Benchmark for NbN (Fm-3m)

Volume
- measured: 10.50 Å³/atom (diffraction)
- measured: 10.47 Å³/atom (diffraction)
- measured: 10.52 Å³/atom (diffraction)
- measured: 10.57 Å³/atom (diffraction)
- calculated, PBE+D3: 10.53 Å³/atom
- calculated, SevenNet-l3i5 (machine-learned potential): 11.04 Å³/atom
- calculated, vdW-DF3-opt2: 10.67 Å³/atom
- calculated, GGA-PBEsol: 10.49 Å³/atom
- calculated, PW91: 10.84 Å³/atom
- calculated, PET-MAD-S 1.6 (machine-learned potential): 10.79 Å³/atom
- calculated, GGA-PBE: 10.8 Å³/atom
- calculated, r2SCAN+SOC: 10.73 Å³/atom
- calculated, r²SCAN: 10.73 Å³/atom
- calculated, PBE+rVV10L: 10.71 Å³/atom
- calculated, optB88-vdW: 10.92 Å³/atom
- calculated, TPSS: 10.78 Å³/atom
- calculated, LDA: 10.34 Å³/atom
- calculated, vdW-DF2: 11.55 Å³/atom